Simulation summary

Experiment gives Zn0.75Mg0.25S (alloy, P63mc) a band gap of 3.95 eV (film, 300 K, optical transmission).
Q: What does r²SCAN give for an As substitutional on S in cubic magnesium zinc sulfide (MgZn3S4) [P-43m] (1 in 16)?
A: The calculated widest DOS gap near the Fermi level E_F is 1.724 eV and the calculated E_LUMO − E_HOMO is 0.577 eV.

In the lab, Ag3AsS4 (Pmn21) shows a volume of 22.33 Å³/atom (diffraction).
Q: What does HSE06 give for Ag3AsS4 [I-42m]?
A: The cell volume per atom is 23.1 Å³/atom.

Task: estimate the PBEsol result for an orthorhombic Sr-Mg-In compound SrMg2In6(100) slab [Immm] (8.9 Å film).
Answer: electron work function 3.78 eV

Q: What does r²SCAN give for a tetragonal Ti-Sn compound Ti2Sn(001) slab [I4/mmm] (9.0 Å film)?
A: The average nearest-neighbor distance ⟨d_NN⟩ is 2.833 Å, the separation of the film's two opposite outermost atomic planes is 7.243 Å and the shortest interatomic distance is 2.821 Å.

Task: estimate the PET-OMAD-S (machine-learned potential) result for a tetragonal Sc-Zr-Pd compound Sc2ZrPd3(110) slab [P4/mmm] (4.6 Å film).
Answer: E_surf 1.21 J m⁻²

Task: estimate the PBEsol result for rhombohedral calcium scandium cobalt oxide (Ca3ScCoO6) [R-3c].
Answer: unit-cell edge length a 9.084 Å and unit cell dimension c 10.43 Å

Task: estimate the HSE06 result for a rhombohedral CuGeAsS(11-20) slab [R3m] (3.8 Å film).
Answer: calculated lowest direct bandgap 1.804 eV

Q: What does PBEsol+D3(BJ) give for monoclinic rubidium sodium bromide (Rb2Na3Br5) [C2/m]?
A: The calculated widest DOS gap near the Fermi level E_F is 3.988 eV and the calculated E_LUMO − E_HOMO is 3.988 eV.

Q: What does HSE06 give for a (100)-oriented film of iron rhodium germanide (FeRh2Ge) (about 8 Å thick (on the ordered crystal's own axes), with Mn for the outermost Fe)?
A: The electron work function is 4.39 eV.

Q: What does HSEsol give for Co substituting for Cr (site 1 of 2) in HfNb2Cr2N5 [R3m] (1 in 8) (remark: doubtful: the cells may differ in a second way, such as a distortion that only some of them made, so their differences needn't come from the stated change)?
A: The net magnetic moment of the simulation cell (spin only) is 19.77 Bohr magnetons.

Task: estimate the HSE06 result for the (100) surface of LaRhNP [P4/nmm] (5.8 Å film).
Answer: average DOS within approximately ±0.2 eV of the Fermi level 0.225 states/eV per atom

Q: What does PBEsol give for the (11-20) surface of Sc4InBiN2 [P-6m2] (4.9 Å film)?
A: The electron work function is 3.54 eV.

Task: estimate the r2SCAN+SOC result for hexagonal Ir [P63/mmc].
Answer: average DOS within approximately ±0.2 eV of the Fermi level 0.985 states/eV per atom and average electron speed at the Fermi level 5.317 10⁵ m/s

Q: What does r2SCAN+D3(BJ) give for hexagonal calcium carbide (CaC12) [P6/mmm] (remark: doubtful)?
A: The unit cell dimension c is 7.664 Å and the average spacing between adjacent layers is 7.664 Å.

Q: What does HSE06 give for a B substitutional on Al (site 1 of 3) in rhombohedral Al5GaN5P [R3] (1 in 10)?
A: The calculated widest DOS gap near the Fermi level E_F is 3.364 eV and the calculated E_LUMO − E_HOMO is 3.364 eV.

In the lab, undoped TaO2F (perovskite-type with empty A site, Pm-3m) shows a band gap of 4.1 eV (powder, diffuse reflectance).
Q: What does DD-r2SCANH give for a W substitutional on Ta in orthorhombic TaO2F [Ima2] (1 in 8) (remark: doubtful: a missing or small moment may come from starting with too little spin, or none)?
A: The calculated widest DOS gap near the Fermi level E_F is 3.637 eV, the calculated E_LUMO − E_HOMO is 0.000 eV, the net magnetic moment of the simulation cell (spin only) is 0.000 Bohr magnetons and the maximum spin magnetic moment on a single atom is 0.000 Bohr magnetons.

Task: estimate the r²SCAN result for Re substituting for Lu in LuVO4 [C2/c] (1 in 4) (remark: doubtful: two programs disagree under PBEsol).
Answer: maximum spin magnetic moment on a single atom 1.585 Bohr magnetons

Q: What does HSE12s give for triclinic Al4Cs4AsTe7 [P1] (middle pair)?
A: The calculated widest DOS gap near the Fermi level E_F is 1.304 eV, the calculated E_LUMO − E_HOMO is 0.956 eV, the net magnetic moment of the simulation cell (spin only) is 2 Bohr magnetons and the maximum spin magnetic moment on a single atom is 0.426 Bohr magnetons.

Task: estimate the LDA result for a monoclinic Mn-Fe-Ni compound MnFe2Ni3(100) slab [C2/m] (3.7 Å film).
Answer: average DOS within approximately ±0.2 eV of the Fermi level 1.388 states/eV per atom, spin polarisation in the vicinity of the Fermi level -61.91 % and maximum spin magnetic moment on a single atom 3.081 Bohr magnetons

Task: estimate the HSE06 result for an Ir substitutional on Cu in chalcopyrite AlCuTe2 (1 in 8) (remark: doubtful: it includes the strain energy of another functional's geometry).
Answer: substitution energy 2.81 eV

Q: What does r²SCAN give for the (110) surface of TaMo [Pmmm] (11.7 Å film)?
A: The average nearest-neighbor distance ⟨d_NN⟩ is 2.662 Å, the separation of the film's two opposite outermost atomic planes is 10.21 Å and the shortest interatomic distance is 2.559 Å.

Q: What does PBEsol give for orthorhombic SnAg2S2Te [Cmc21]?
A: The VRH shear modulus G is 13.46 GPa, the E_VRH is 37.26 GPa, the Hill-averaged Poisson ratio is 0.384, the polycrystalline P-wave velocity is 3.582 km/s, the transverse sound velocity v_t of the polycrystalline aggregate is 1.556 km/s and the elastic Debye temperature θ_D is 176.2 K.

Q: What does rMS-RPBEl give for hexagonal cobalt hafnium germanide (Co6HfGe4) [P-6m2] (remark: doubtful: it includes the strain energy of another functional's geometry)?
A: The E_form is -0.33 eV per atom.

Task: estimate the r2SCAN+D3(BJ)-ATM result for a neutral Si vacancy in TaIrSi [Pnma] (24-atom cell).
Answer: average DOS within approximately ±0.4 eV of the Fermi level 0.462 states/eV per atom